Volume: theory against experiment

### UCo2Ge2 (I4/mmm)
| source | value | notes |
|---|---|---|
| LDA | 14.83 Å³/atom | calculated |
| rVV10 | 16.25 Å³/atom | calculated |
| PBEsol | 15.12 Å³/atom | calculated |
| SevenNet-l3i5 (machine-learned potential) | 15.76 Å³/atom | calculated |
| r2SCAN | 16.02 Å³/atom | calculated |
| PET-OMat-S (machine-learned potential) | 15.7 Å³/atom | calculated |
| expt. | 15.81 Å³/atom | diffraction |

### Rb2PuCl5 (Pnma)
| source | value | notes |
|---|---|---|
| r2SCAN+rVV10 | 28.96 Å³/atom | calculated |
| r2SCAN+U | 30.19 Å³/atom | calculated |
| expt. | 29.81 Å³/atom | diffraction |

### Nd2Zn17 (R-3m)
| source | value | notes |
|---|---|---|
| r2SCAN | 15.87 Å³/atom | calculated |
| expt. | 16.47 Å³/atom | diffraction |

### C4H6AgN3 (I-42d)
| source | value | notes |
|---|---|---|
| r2SCAN+rVV10 | 9.67 Å³/atom | calculated |
| expt. | 10.36 Å³/atom | 291 K, diffraction |

### CsInP2O7 (P21/c)
| source | value | notes |
|---|---|---|
| r2SCAN | 15.38 Å³/atom | calculated |
| expt. | 15.17 Å³/atom | 293 K, diffraction |

### Ca3La3(BO3)5 (P63mc)
| source | value | notes |
|---|---|---|
| r2SCAN | 11.78 Å³/atom | calculated |
| r2SCAN0 | 11.64 Å³/atom | calculated |
| expt. | 11.84 Å³/atom | diffraction |
| expt. | 11.81 Å³/atom | 293 K, diffraction |
| expt. | 11.81 Å³/atom | diffraction |

### rock-salt SrSe (Fm-3m)
| source | value | notes |
|---|---|---|
| PBE | 31.27 Å³/atom | calculated |
| PBE0 | 30.78 Å³/atom | calculated |
| HSE06 | 30.87 Å³/atom | calculated |
| SCAN | 30.78 Å³/atom | calculated |
| B3LYP | 32.01 Å³/atom | calculated |
| LDA | 28.86 Å³/atom | calculated |
| PBEsol | 29.85 Å³/atom | calculated |
| r2SCAN | 30.92 Å³/atom | calculated |
| expt. | 30.23 Å³/atom | diffraction |

### Pb5Bi17O23(PO4)5 (Cm)
| source | value | notes |
|---|---|---|
| r2SCAN | 15.67 Å³/atom | calculated |
| expt. | 15.43 Å³/atom | diffraction |

### ErFe4Al9Si6 (P42/nmc)
| source | value | notes |
|---|---|---|
| r2SCAN | 13.86 Å³/atom | calculated |
| expt. | 14.26 Å³/atom | 298 K, diffraction |

### NbSe2Br2 (C2/m)
| source | value | notes |
|---|---|---|
| PBE+D3(BJ) | 25.13 Å³/atom | calculated |
| vdW-DF-cx | 25.25 Å³/atom | calculated |
| r2SCAN+D4 | 26.23 Å³/atom | calculated |
| PET-OMAD-S+D3(BJ) (machine-learned potential) | 22.91 Å³/atom | calculated |
| LDA | 23.96 Å³/atom | calculated |
| r2SCAN | 27.43 Å³/atom | calculated |
| SevenNet-l3i5+D3(BJ) (machine-learned potential) | 25.59 Å³/atom | calculated |
| r2SCAN+D3(BJ)-ATM | 26.04 Å³/atom | calculated |
| expt. | 25.58 Å³/atom | 293 K, diffraction |

### C21H15NO8 (P1)
| source | value | notes |
|---|---|---|
| r2SCAN+rVV10 | 9.44 Å³/atom | calculated |
| expt. | 10.15 Å³/atom | 294 K, diffraction |

### Sc3Fe2Ga6 (Pnma)
| source | value | notes |
|---|---|---|
| r2SCAN | 16.16 Å³/atom | calculated |
| expt. | 16.18 Å³/atom | diffraction |